First-principles data

Formula & Symmetry & System & Theory & Remark & Result & experiment \\
\hline
KAgSe & P4/nmm & (110) surface, ending in half a plane of Ag over KSe, from the bulk band edges & HSE06 & - & ionization energy 4.35 eV & - \\
yttrium sesquioxide & - & O vacancy ($\mathrm{V_{O}}$) diffusion, bixbyite, +2 charge state & r2SCAN & not checked against measurements & migration barrier (one hop, over the shortest distance, 2.92 Å) 0.97 eV & - \\
1T'-molybdenum(IV) telluride & - & (001) surface plane, top layer Te, then Te and Mo & r2SCAN+rVV10 & - & work function 4.74 eV & MoTe2 (1T' (monoclinic), P21/m): work function = 4.17 eV (film, 10.7 nm, (001) face, UPS) \\
Sc$_{2}$Se$_{2}$O$_{10}$Te & P2$_{1}$/c & (10-1) surface plane, top layer half a plane of O, then O, O, half a plane of O, 2 O, SeTe, O, Sc$_{2}$O$_{2}$, Se$_{2}$O$_{2}$, Sc$_{2}$O$_{2}$, O, SeTe, 2 O and 2 O, from the bulk band edges & r2SCAN & - & electron affinity 3.52 eV & - \\
Mo$_{3}$Ba$_{4}$O$_{10}$ & C2/m & - & r2SCAN+U & - & energy of formation -2.66 eV/atom & - \\
Sc5Ge2Te2 & Cmce & (001) surface, ending in half a plane of ScTe2 over Ge & r2SCAN & - & surface energy 1.06 J/m2 & - \\
Rh5Al6 & Immm & (011) surface, ending in Al over Rh and Al & r2SCAN & - & tensile surface stress averaged over directions 0.9 N/m & - \\
C$_{30}$H$_{20}$Co$_{2}$N$_{6}$O$_{8}$ & P-1 & - & HSE06 & - & calculated layer band gap 2.99 eV & - \\